Calculated properties

With r²SCAN+U, we obtain for DyMnO3 (Pnma) a cell volume per atom of 11.3 A^3/atom. Measurements on it find a volume of 11.38 Å³/atom (diffraction).
Calculations on Sc4O (Pm-3m) with PBE yield a density of 3.43 g/cm³, a ΔE vs. competing phases of 83 meV per atom, an E_coh of 5.02 eV/atom and a DOS at the Fermi level of 1.49 per eV per atom.
Calculations on Os2LaB2 (Fddd) with r2SCAN yield a bulk elastic modulus of 198 GPa.
Calculations on TlRh3 (Pm-3m) with r2SCAN yield a cell volume per atom of 15.5 A^3/atom.
Calculations on Zn2PbO4 (Imma) with r2SCAN yield a G of 55 GPa and an elastic modulus (E) of 147 GPa.
With r²SCAN+rVV10, we obtain for MnCs2Cl6 (Fm-3m) a cell volume per atom of 28.5 A^3/atom.
With r²SCAN+U, we obtain for LiMn2F7 (C2/c) an E_f of -2.87 eV/atom.
With PBE, we obtain for Pb2Pd3Te2 (Pmmn) a density of 9.46 g/cm³, a ΔE vs. competing phases of -31 meV per atom, an E_coh of 3.50 eV/atom and a DOS at the Fermi level of 0.25 per eV per atom. Experiment gives it a density of 9.9 g/cm³ (pašavaite, directly measured, synthetic).
Calculations on CaHfN2 (I41/amd) with HSE06 yield a net magnetization of 0.00 μ_B/atom.
Calculations on YbIr2Si2 (I4/mmm) with r2SCAN yield a calculated electronic band gap of 0.00 eV.
Calculations on NbMgLi3O5 (Cm) with r²SCAN+U yield a net magnetization of 0.00 μ_B/atom.
With HSE06+D3, we obtain for HgAu3AsO4 (P1) a calculated electronic band gap of 1.19 eV.